DFT results

crystal & space group & case & functional & cell volume per atom [Å^3/atom] & measured \\
\hline
AsBiTe & P3m1, no. 156 & - & PBE+D3(BJ) & 29 & - \\
sodium monosulfide & P4$_{2}$/mnm, no. 136 & - & rev-vdW-DF2 & 28 & Na2S (Fm-3m): volume 23.39 Å³/atom (diffraction) \\
cubic caesium lead bromide & - & - & WC & 41 & volume 40.45 Å³/atom (diffraction) \\
gamma-MoC & P-6m2 & - & PBEsol & 10 & - \\
ordered Mg$_{0.2}$Zn$_{0.8}$O & R3m, no. 160 & biaxially strained by +2% in the (10$\bar{1}$0) plane & MACE-MPA-0 (machine-learned potential) & 13 & - \\
As$_{6}$Mo$_{2}$TaW & Cm, no. 8 & uniaxial strain ε = -1.5% along [010] & PET-MAD-S 1.6 (machine-learned potential) & 18 & - \\
CNZr$_{3}$ & R$\bar{3}$, no. 148 & uniaxial strain ε = -0.8% along [0001] & r2SCAN & 15 & - \\
21R-carborundum & - & - & GFN1-xTB (tight binding) & 11 & SiC (P3m1): volume 10.33 Å³/atom (diffraction) \\